The (110) surface plane of orthorhombic CoAl6 (Immm, no. 71) (t_film = 11.3 Å) was studied in DFT-PBE, where its density of electronic states g(E) within roughly 0.2 eV on either side of the Fermi level equals 0.458 states/eV per atom. Within DFT-PBE, a (0001)-oriented film of Fe3Co2 (around 8 Å thick, {111} surface in the parent cubic setting, substitutional Pd on the outermost Co sites) is found to have a density of electronic states g(E) within roughly 0.2 eV on either side of the Fermi level of 0.957 states/eV per atom, a spin polarisation near the Fermi level of -75.71 % and a largest local magnetic moment (spin contribution) of 2.909 μB. Within DFT-PBEsol, η-AuSn4 (Ccce) (remark: doubtful) is found to have a density of electronic states g(E) within roughly 0.2 eV on either side of the Fermi level of 0.477 states/eV per atom. A two-dimensional (2D) nanosheet of monoclinic TiSnSe4 (P2/m, no. 10) (1 layer thick) was studied in DFT (LDA), where its density of electronic states g(E) within roughly 0.2 eV on either side of the Fermi level equals 0.220 states/eV per atom. Within AM05, trigonal In2GaSb3 (P3m1, no. 156) (remark: doubtful) is found to have a density of electronic states g(E) within roughly 0.2 eV on either side of the Fermi level of 0.022 states/eV per atom. The (100) surface plane of tetragonal CoNiSi4 (P4/nmm, no. 129) (t_film = 5.7 Å) was studied in DFT-PBE, where its density of electronic states g(E) within roughly 0.2 eV on either side of the Fermi level equals 0.511 states/eV per atom. Within vdW-DF2, the (110) surface of Mn2CoPd (P4/mmm) (8.3 Å film) is found to have a density of electronic states g(E) within roughly 0.2 eV on either side of the Fermi level of 0.865 states/eV per atom, a spin polarisation near the Fermi level of 18.23 % and a largest local magnetic moment (spin contribution) of 3.878 μB. Co6Pd (C2/m) was studied in DFT-PBEsol, where its density of electronic states g(E) within roughly 0.2 eV on either side of the Fermi level equals 1.059 states/eV per atom, its spin polarisation near the Fermi level equals -72.94 % and its largest local magnetic moment (spin contribution) equals 1.703 μB. Within optB88-vdW, B2 ruthenium monosilicide (remark: doubtful) is found to have a density of electronic states g(E) within roughly 0.2 eV on either side of the Fermi level of 0.134 states/eV per atom. Within DFT-PBEsol, the (10-10) surface of MgAl (R-3m) (10.5 Å film) (remark: doubtful) is found to have a density of electronic states g(E) within roughly 0.2 eV on either side of the Fermi level of 0.506 states/eV per atom. Within DFT-PBE, the (001) surface plane of orthorhombic Pd2Ni3 (Immm, no. 71) (t_film = 13.5 Å) is found to have a density of electronic states g(E) within roughly 0.2 eV on either side of the Fermi level of 1.734 states/eV per atom, a spin polarisation near the Fermi level of -79.68 % and a largest local magnetic moment (spin contribution) of 0.848 μB. Within DFT-PBE, the (110) surface plane of bcc iron (Im-3m, no. 229) (t_film = 4.0 Å) is found to have a density of electronic states g(E) within roughly 0.2 eV on either side of the Fermi level of 1.207 states/eV per atom, a spin polarisation near the Fermi level of -54.95 % and a largest local magnetic moment (spin contribution) of 2.579 μB. Within DFT-PBEsol, YGa2 (P6/mmm) is found to have a density of electronic states g(E) within roughly 0.2 eV on either side of the Fermi level of 0.421 states/eV per atom and an average vF of 6.373 10⁵ m/s. Within DFT-PBEsol, the (001) surface plane of tetragonal iridium oxide (P42/mnm, no. 136) (t_film = 8.0 Å) is found to have a density of electronic states g(E) within roughly 0.2 eV on either side of the Fermi level of 0.876 states/eV per atom. A two-dimensional (2D) nanosheet of tetragonal iron selenide (P4/nmm, no. 129) (number of layers: 3) was studied in DFT (LDA) (remark: doubtful), where its density of electronic states g(E) within roughly 0.2 eV on either side of the Fermi level equals 0.735 states/eV per atom. The (010) surface of IrPtGeSi (Pmc21) (6.1 Å film) was studied in DFT-PBEsol, where its density of electronic states g(E) within roughly 0.2 eV on either side of the Fermi level equals 0.311 states/eV per atom. The (001) surface of FeCo2 (I4/mmm) (21.3 Å film) was studied in DFT-PBE, where its density of electronic states g(E) within roughly 0.2 eV on either side of the Fermi level equals 1.010 states/eV per atom, its spin polarisation near the Fermi level equals -57.83 % and its largest local magnetic moment (spin contribution) equals 2.481 μB. Within r2SCAN+rVV10, rhombohedral HfNbCN (R3m, no. 160) is found to have a density of electronic states g(E) within roughly 0.2 eV on either side of the Fermi level of 0.310 states/eV per atom and an average vF of 7.151 10⁵ m/s. hexagonal lutetium (P63/mmc, no. 194) was studied in DFT-PBEsol, where its density of electronic states g(E) within roughly 0.2 eV on either side of the Fermi level equals 1.708 states/eV per atom and its average vF equals 3.056 10⁵ m/s. Within optB86b-vdW, beta-iron monoboride is found to have a density of electronic states g(E) within roughly 0.2 eV on either side of the Fermi level of 0.817 states/eV per atom, a spin polarisation near the Fermi level of -74.12 % and a largest local magnetic moment (spin contribution) of 1.209 μB. As measured, FeB (Pnma) has an ordered moment of 1.1 μB (for Fe, 4 K, magnetisation). Within DFT-PBE, the (110) surface plane of tetragonal Ru2IrNi2Al5 (P4mm, no. 99) (t_film = 8.4 Å) is found to have a density of electronic states g(E) within roughly 0.2 eV on either side of the Fermi level of 0.607 states/eV per atom. The (110) surface of rock-salt SnSb (Fm-3m) (4.3 Å film) was studied in DFT-PBE, where its density of electronic states g(E) within roughly 0.2 eV on either side of the Fermi level equals 0.788 states/eV per atom. The (101) surface of Th2Ag (I4/mcm) (6.8 Å film) was studied in DFT-r2SCAN, where its density of electronic states g(E) within roughly 0.2 eV on either side of the Fermi level equals 1.429 states/eV per atom. tetragonal tantalum dioxide (I41/amd, no. 141) was studied in rev-vdW-DF2, where its density of electronic states g(E) within roughly 0.2 eV on either side of the Fermi level equals 0.225 states/eV per atom. Within LDA (VWN), the (111) surface plane of δ′-LiAl3 (t_film = 9.3 Å) (remark: doubtful) is found to have a density of electronic states g(E) within roughly 0.2 eV on either side of the Fermi level of 0.397 states/eV per atom. The (110) surface plane of L21 Ni2MnIn (t_film = 6.3 Å) was studied in RPBE, where its density of electronic states g(E) within roughly 0.2 eV on either side of the Fermi level equals 0.651 states/eV per atom, its spin polarisation near the Fermi level equals -23.71 % and its largest local magnetic moment (spin contribution) equals 3.972 μB. The (010) surface plane of monoclinic W3Ge2Si4 (C2/m, no. 12) (t_film = 6.9 Å) was studied in PW91, where its density of electronic states g(E) within roughly 0.2 eV on either side of the Fermi level equals 0.655 states/eV per atom. TiNiSi2 (Pmn21) was studied in RPBE, where its density of electronic states g(E) within roughly 0.2 eV on either side of the Fermi level equals 0.362 states/eV per atom. The (001) surface of α-Sr2CrO4 (I4/mmm) (6.4 Å film) was studied in DFT-PBE, where its density of electronic states g(E) within roughly 0.2 eV on either side of the Fermi level equals 0.464 states/eV per atom, its spin polarisation near the Fermi level equals 99.40 % and its largest local magnetic moment (spin contribution) equals 1.826 μB. The (111) surface of L12 AuCu3 (Pm-3m) (10.9 Å film) was studied in PBE+D3(BJ) (remark: doubtful), where its density of electronic states g(E) within roughly 0.2 eV on either side of the Fermi level equals 0.411 states/eV per atom. Within DFT-PBEsol, the (110) surface of MnCoPdNi (Pmm2) (8.5 Å film) is found to have a density of electronic states g(E) within roughly 0.2 eV on either side of the Fermi level of 0.978 states/eV per atom, a spin polarisation near the Fermi level of -52.50 % and a largest local magnetic moment (spin contribution) of 3.744 μB. KFe2As2 (I4/mmm) was studied in DFT-PBEsol, where its density of electronic states g(E) within roughly 0.2 eV on either side of the Fermi level equals 0.834 states/eV per atom, its spin polarisation near the Fermi level equals -64.72 % and its largest local magnetic moment (spin contribution) equals 0.814 μB.